Computed values

crystal	symmetry	method	cell volume per atom [Å3/atom]	lab value
MgMoO$_4$	P$\bar{1}$, #2	DFT (r2SCAN)	17.7	MgMoO4 (C2/m): volume 13.23 Å³/atom (293 K, diffraction)
HfLi$_3$N$_3$Sn	P3m1, #156	r2SCAN+rVV10	11.9	-